Simulation summary

Measurements on NbSn2 (Fddd) find a = 5.626, b = 9.874, c = 19.116 Å (diffraction, on the paper's own axes) and a density of 8.08 g/cm³. When NbSn$_2$ in Fddd, no. 70 is calculated with DFT (PBE), the lattice parameter along the a axis is 5.721 Å, the cell parameter along the b axis is 9.909 Å, the c is 19.32 Å, the D$_{calc}$ is 8.011 g/cm³, the average nearest-neighbor distance is 2.904 Å and the shortest interatomic distance is 2.862 Å.
When the FeB-type SiTi (010) surface (thickness t = 9.1 Å) is calculated with r2SCAN meta-GGA, the surface energy per unit area is 2.00 J m-2.
We ran AM05 on the CuAu-type BiNa (110) surface (thickness t = 14.4 Å) and found that its workfunction is 2.72 eV.
We ran DFT (PBEsol) on a neutral calcium-site vacancy (VCa) in CaMg$_4$O$_5$ in R$\bar{3}$m, no. 166 (relative to the pure elements, supercell of 40 atoms) and found that its defect formation energy is 7.68 eV.
We ran PBE+D3(BJ) on HfSe$_4$Sn in P$\bar{3}$m1, no. 164 and found that its lattice parameter along the a axis is 3.776 Å and its c is 12.15 Å.
We ran DFT-LDA on neutral aluminum on the arsenic site (AlAs) (next to 1 Al and 3 B) in Al$_3$As$_2$BP$_2$ in P3m1, no. 156 (relative to the pure elements, supercell of 32 atoms) and found that its defect formation energy is 1.93 eV.
When the GeSc (001) surface in Cmcm, no. 63 (thickness t = 9.3 Å) is calculated with DFT (PBE), the calculated energy band gap is 0.00 eV.
We ran HSE06@PBE on the GaTe$_2$Tl (101) surface in I4/mcm, no. 140 (thickness t = 10.5 Å) and found that its ionization potential is 4.91 eV.